Simulation summary

According to PBEsol, lithium yttrium rhodium arsenide (LiYRhAs) in F4̄3m, cubic has an energy of formation of -0.81 eV/atom. According to PBEsol, In2 P1 Sb1 in R3m, rhombohedral has an energy of formation of -0.09 eV/atom. According to r2SCAN, As1 In3 Sb2 in P3m1, trigonal has a density of states within about 0.2 eV of the Fermi level of 0.029 states/eV per atom, a shear modulus (Hill average) of 23.81 GPa, a Young's modulus (Hill average) of 61.19 GPa, an elastic constant C11 of 83.32 GPa, an elastic constant C12 of 31.20 GPa and an elastic constant C13 of 26.73 GPa. At the HSE06 level, Cd1 Cu2 S2 Se1 Si1 Te1 in P1, triclinic shows a volume of 22.3 Å³/atom. At the optPBE-vdW level, Cu2 O2 Pb1 Sr1 Te2 in P3m1, trigonal shows a volume of 23.2 Å³/atom. According to WC, strontium titanium oxide (SrTiO₃) in R3̄, rhombohedral has a theoretical band gap of 3.69 eV. In experiments on SrTiO3 (perovskite, Pm-3m), the band gap is 3.3 eV. According to PBEsol, As1 Cd1 Sb1 Sr2 in Cmc2₁, orthorhombic (+1.5% equibiaxial strain in (010), other strain components zero) has a theoretical smallest direct gap of 0.345 eV. According to PET-OMat-S+D3(BJ) (machine-learned potential), Hf1 S1 Se3 Sn1 in P3m1, trigonal (remark: without LO-TO splitting) has a top optical phonon of 320 cm-1. At the PET-MAD-S 1.6 (machine-learned potential) level, barium strontium copper germanide (BaSrCuGe) in R3m, rhombohedral shows an energy of formation of -0.44 eV/atom. According to r2SCAN+D3(BJ)-ATM, As1 F4 K1 in C2, monoclinic ((001) in-plane biaxial strain of +1.5%) has a volume of 16.9 Å³/atom. At the MACE-MPA-0 (machine-learned potential) level, Ge3Si5 in R3m shows a volume of 21.4 Å³/atom. At the PBEsol level, Cs3Bi2Br9 in P-3m1 (-3% biaxial strain in the (0001) plane) shows a theoretical smallest direct gap of 2.505 eV. Measurements on unstrained Cs3Bi2Br9 (P-3m1) find a band gap of 2.5 eV. At the PBEsol+DMFT level, barium vanadium oxide (Ba₂VO₄) in I4/mmm, tetragonal ((100) in-plane biaxial strain of +2%) shows a largest lasting moment of a d shell in the paramagnet of 0.959 μB and a largest instantaneous moment of a d shell of 1.560 μB. At the WC level, zirconium niobium nitride (ZrNbN₂) in Pmma, orthorhombic shows a density of states within about 0.2 eV of the Fermi level of 0.450 states/eV per atom. According to r2SCAN, Al2BiSbO8 in Immm has a mean electron mass of 0.24 m_e. At the MS0 level, Al5 As2 Bi1 P2 in R3m, rhombohedral ((0001) in-plane biaxial strain of -1%) shows a density of states within about 0.2 eV of the Fermi level of 0.054 states/eV per atom.